DFT results

| compound | symmetry | method | result | observed |
|---|---|---|---|---|
| CsCuTe3Zr | Cmcm, orthorhombic | GGA-PBE | mean atomic volume 33.4 Å3/atom | - |
| Be3N5ReZn | P21, monoclinic | r²SCAN+rVV10 | mean atomic volume 9.5 Å3/atom | - |
| BeS7Tm4 | P63, hexagonal | HSE | mean atomic volume 22.8 Å3/atom | - |
| Fe2KLaO5 | P4/mmm, tetragonal | r²SCAN+U | calculated density 5.13 g/cm^3; formation energy with respect to competing phases 28 meV atom⁻¹ | - |
| Br6K2Sn | R-3, rhombohedral | r²SCAN+rVV10 | calculated density 3.90 g/cm^3; formation energy with respect to competing phases 7 meV atom⁻¹; cohesive energy per atom 2.93 eV/atom | Br6K2Sn (phase not stated): density = 3.783 g/cm³ |
| CuLi2O2 | C2/m, monoclinic | r²SCAN | E_form -1.51 eV/atom | CuLi2O2 (Immm): formation enthalpy = -780.6 kJ/mol, or -1.618 eV/atom (powder, 298 K, HCl solution calorimetry at room temperature) |
| LuFe4Hf3O12 | Pc | r²SCAN+U | highest magnetic moment on any atom 3.95 μ_B; spontaneous magnetization 0.00 T; energy of the lowest non-ferromagnetic order relative to the ferromagnetic state -50 meV per magnetic atom | - |
| BiIO2Tl | P4/mmm, tetragonal | HSE | theoretical E_g (direct) 2.66 eV | - |